Computed values

Within DFT (LDA), Cs2TaI6 (P-3m1) is found to have a calculated band gap of 0.00 eV.
A sheet of MgC12 was studied in DFT-PBEsol, where its calculated band gap equals 0.00 eV.
BiGaAs2 (R3m) (on the lattice of BiSbAs2) was studied in DFT-HSE06, where its calculated band gap equals 0.00 eV.
Within optB88-vdW, V2Cu (Fmmm) is found to have a calculated band gap of 0.00 eV.
Ni3HgAl2 (P4/mmm) was studied in DFT-PBEsol, where its calculated band gap equals 0.00 eV.
LaNiCuSi2 (P4/nmm) was studied in DFT (LDA), where its calculated band gap equals 0.00 eV.
tetragonal scheelite bismuth vanadate (I41/a) was studied in DFT-PBEsol, where its calculated band gap equals 2.05 eV.
Ga6PAs5 (C2) (+2% uniaxial strain along [100]) was studied in GW (G0W0@PBEsol), where its calculated band gap equals 1.27 eV.
Within TASK, Mg4WTe3O16 (C2) is found to have a calculated band gap of 3.88 eV.
Within DFT-r2SCAN, CoAu2SnIn (P3m1) (spins alternating (10-11) planes) is found to have a calculated band gap of 0.00 eV.
ordered CuAlSe0.5Te1.5 (C2) was studied in PBEsol+D3, where its calculated band gap equals 0.92 eV.
Within DFT-HSE06, CoNi2Pt3Al6 (Pm) (on the lattice of CoNi2Cu3Al6) is found to have a calculated band gap of 0.00 eV.
Ba2ZnPBi (Cmc21) (on the lattice of Ba2ZnAsBi) was studied in SG4, where its calculated band gap equals 0.00 eV.
Ba2TlSbO6 (Fm-3m) (-4.5% biaxial strain in the (001) plane, other dimensions held) was studied in DFT-HSE06, where its calculated band gap equals 1.90 eV.
LuAlH6 (R-3m) (at 8 GPa) was studied in DD-r2SCANH, where its calculated band gap equals 3.47 eV.
When unstrained ScCuO2 (3-layer polytype, R-3m) is measured, the optical gap is 3.88 eV (powder, UV-vis absorption spectra). delafossite ScCuO2 (R-3m) (+3% biaxial strain in the (0001) plane) was studied in GW (G0W0@r2SCAN), where its calculated band gap equals 3.39 eV.
Within MVS, Cd2SnCuO4 (Imm2) is found to have a calculated band gap of 0.00 eV.
Within DFT-HSE06, TiRh4Zn2Ge (P4/mmm) (P4/mmm order with 100% unlike pairs) is found to have a calculated band gap of 0.00 eV.
cesium hexafluoroaluminate (I4/m) was studied in rSCAN, where its calculated band gap equals 7.13 eV.
When unstrained BaSi2 (orthorhombic, BaSi2 type, Pnma) is measured, the band gap is 1.3 eV (300 K, indirect; one of two listed values). EuGe2-type barium disilicide (+0.8% uniaxial strain along [11-20]) was studied in rSCAN, where its calculated band gap equals 0.00 eV.
Bi2AlS4I (C2/m) (-1% biaxial strain in the (001) plane) was studied in DFT-HSE06, where its calculated band gap equals 2.07 eV.
Mg3LuTi2N3O3 (C2/m) was studied in DFT-HSE06, where its calculated band gap equals 0.00 eV.
Within DD-r2SCANH, Cd3Be2Se5 (Imm2) is found to have a calculated band gap of 2.50 eV.
Within DFT-HSE06, ThRhAs (P-43m) is found to have a calculated band gap of 0.00 eV.
Within DFT-HSE06, rorisite (CaFCl) (P4/nmm) is found to have a calculated band gap of 7.30 eV.
magnesium zirconate (Amm2) was studied in WC, where its calculated band gap equals 2.10 eV.
Ti2CoPtSi2 (R3m) was studied in DFT-HSE06, where its calculated band gap equals 0.00 eV.
TlCrIO6 (C2) (spins parallel) was studied in DFT-PBEsol, where its calculated band gap equals 0.00 eV.
Experiment gives YTaO4 (P2/c) an optical gap of 5.1 eV (at an unstated temperature, from absorption and luminescence, on a powder). yttrium tantalate (P-4m2) was studied in GW (G0W0@PBE), where its calculated band gap equals 3.69 eV.
Fe4IrCuGe2 (P-4m2) was studied in PBEsol+DMFT, where its calculated band gap equals 0.00 eV.
Ni5AgIn9 (P31m) (-1% biaxial strain in the (0001) plane) was studied in SOGGA, where its calculated band gap equals 0.00 eV.
ZrSeTe (P21/m) was studied in HLE17 (remark: doubtful: so small a gap may close between the k-points), where its calculated band gap equals 0.06 eV.